Calculated properties

We ran vdW-DF on S_W^{0} in NbWS4 (R3m) (24-atom cell, from the pure elements) (remark: doubtful: it includes the strain energy of another functional's geometry) and found that its defect formation energy is 6.21 eV.
We ran GGA-PBE on Zr2CN (R-3m) and found that its DOS near EF (about ±0.2 eV) is 0.249 states/eV per atom and its Fermi velocity averaged over the Fermi surface is 8.271 10⁵ m/s.
We ran optB88-vdW on ordered SnGeTe0.5S2.5 (P2_1) and found that its calculated VBM–CBM gap is 1.19 eV.
We ran GGA-PBEsol on vacancy-ordered double perovskite Cs2TeCl6 and found that its volume per atom is 31.6 A^3/atom. In experiments on it, the volume is 31.69 Å³/atom (diffraction).
When a (001) slab of Mo (about 8 Å thick, with Ag for the outermost Mo) is calculated with MS2, the DOS near EF (about ±0.2 eV) is 0.951 states/eV per atom.
We ran GGA-PBEsol on a sheet of MoO3-II (P21/m) (3 layers) and found that its ionisation energy is 8.50 eV. Experiment gives MoO3 (Pnma) an ionisation energy of 9.5 eV.
When Na_i^{0} in Na4SeSO8 (F222) (28-atom cell) is calculated with GGA-PBEsol, the total spin moment ms of the cell is 1 μ_B and the maximum atom-resolved spin moment is 0.264 μ_B.
When the (001) face of pyrite-type GeO2 (9.5 Å film) is calculated with r²SCAN, the EA is 5.44 eV.